Benchmark for SmPd2Ga2 (I4/mmm)

Lattice constant a: calculated: DFT-PBE 4.256 Å; DFT (LDA) 4.058 Å | expt.: 4.217 Å (298 K, diffraction)
Lattice constant c: calculated: DFT-PBE 10.82 Å; DFT (LDA) 10.82 Å | expt.: 10.414 Å (298 K, diffraction)
Volume: calculated: DFT-PBE 19.6 Å³/atom; DFT (LDA) 17.81 Å³/atom; DFT-r2SCAN 18.61 Å³/atom; SevenNet-0 (machine-learned potential) 19.24 Å³/atom | expt.: 18.52 Å³/atom (298 K, diffraction)